DFT results

compound  space group  case  method  volume [Å³ per atom]  lab value
15R-ZnS  R3m  +1.5% biaxial strain in the (0001) plane  r²SCAN  20.0  unstrained ZnS (15-layer polytype, R3m): volume = 19.85 Å³/atom (diffraction)
ReIn  P6/mmm, no. 191  -  SevenNet-0 (machine-learned potential)  21.8  -
NiPt4  C2/m  -  PBEsol  14.3  -
HfNbAg  P4/nmm, no. 129  -  BLYP  19.9  -